DFT results

Compound & Space group & Theory & Remark & Formation energy per atom [eV per atom] & experiment \\
\hline
Ca$_2$OPo & P4/nmm & HSE & - & -2.27 & - \\
InAu$_3$AgLa & R3m & MACE-MPA-0 (machine-learned potential) & - & -0.45 & - \\
InGaPBi & Cc & r²SCAN & - & -0.20 & - \\
KRuF6 & P312 & r²SCAN & - & -2.36 & - \\
W$_2$TiTa$_3$C$_3$ & P3m1 & PET-OMat-S (machine-learned potential) & - & -0.45 & - \\
SiS2F5 & C2/m & r²SCAN+D3(BJ) & - & -2.24 & - \\
AlZn$_2$NaS$_4$ & I$\bar{4}$2m & vdW-DF3-opt2 & - & -1.07 & - \\
Pb$_3$CdSeTe$_3$ & R3m & AM05 & doubtful: it includes the strain energy of another functional's geometry & -0.38 & - \\
GaBiSb$_2$S$_6$ & R3m & HSE06+D3(BJ) & - & -0.44 & - \\
Au$_3$ZnTa$_4$Zr$_4$ & I4mm & MACE-MPA-0 (machine-learned potential) & - & -0.27 & - \\
CuPdBa$_2$Sb$_2$ & P$\bar{6}$m2 & LDA & - & -0.81 & - \\
ScY$_3$C$_2$S$_2$ & P3m1 & HSE & doubtful: it includes the strain energy of another functional's geometry & -1.47 & - \\
PtF$_2$Br$_2$ & Cmmm & HSE06+D3(BJ) & - & -0.95 & - \\
C40 vanadium disilicide & - & MACE-MPA-0 (machine-learned potential) & - & -0.49 & formation enthalpy = -112.4 kJ/mol (powder, high-temperature calorimetry) \\
GaV$_4$AgC$_2$ & P$\bar{6}$m2 & r²SCAN+SOC & - & -0.46 & - \\
Sn$_2$CuPd & Fm$\bar{3}$m & vdW-DF2 & - & 0.04 & - \\
Ru$_3$As$_2$ & P$\bar{3}$m1 & SevenNet-0 (machine-learned potential) & - & -0.09 & - \\
Sr2Mg2Au2Si3Ge & C2 & rev-vdW-DF2 & doubtful: it includes the strain energy of another functional's geometry & -0.52 & - \\
CsKPdICl3 & Pm & r²SCAN+rVV10 & doubtful: it includes the strain energy of another functional's geometry & -1.56 & - \\
Hf2Ta2CN2 & Imm2 & r²SCAN+SOC & - & -1.16 & - \\
RuWNbC$_3$ & Cm & r²SCAN+SOC & - & -0.05 & - \\
PdMgSrGe$_2$ & I$\bar{4}$m2 & HSE & - & -0.65 & - \\
Ag$_2$IrMg$_6$ & P$\bar{3}$m1 & PET-OMAD-S (machine-learned potential) & - & -0.15 & - \\
PtZnMoTa & Pmmm & r²SCAN+SOC & - & -0.29 & - \\